Q: What does r2SCAN give for Hf_Ti (site 2 of 2) in Ti3NiS6 in P-31c (1 of 12 replaced)?
A: The D(E) averaged from about 0.4 eV below to about 0.4 eV above EF is 0.443 states/eV per atom.

Q: What does r2SCAN give for Br_P in MoP in P3m1 (1 of 18 replaced)?
A: The D(E) averaged from about 0.4 eV below to about 0.4 eV above EF is 0.385 states/eV per atom.

Task: estimate the PBEsol result for Fe5Pt3PdNi(110) surface in P4mm (3.8 Å thick).
Answer: mean nearest-neighbour distance 2.481 Å, vertical distance between the film's topmost and bottommost nuclei 1.894 Å and shortest interatomic distance 2.337 Å

Task: estimate the PET-OMat-S (machine-learned potential) result for Rh3Co2Al5 in P2/m.
Answer: formation energy -0.88 eV/atom

Q: What does LDA give for LuScC3N6 in R3?
A: The harmonic mean of the directional hole effective masses is 1.041 m_e.

Task: estimate the HISS result for ordered InAs0.5Sb0.5 in Pm.
Answer: calculated largest Eg near the Fermi energy 0.312 eV and calculated E_gap (HOMO-LUMO) 0.312 eV
In the lab, InAs0.5Sb0.5 (alloy, zinc blende, F-43m) shows a band gap of 0.11 eV (film, 5 K, magneto-infrared transmission).

Task: estimate the BLYP result for Ni4CuIn in F-43m (remark: not the ground state; doubtful).
Answer: D(E) averaged from about 0.4 eV below to about 0.4 eV above EF 0.979 states/eV per atom

Task: estimate the optB88-vdW result for Bi substituting for Ta in Ta2NbMoSe8 in P-6m2 (25% Bi).
Answer: D(E) averaged from about 0.4 eV below to about 0.4 eV above EF 0.534 states/eV per atom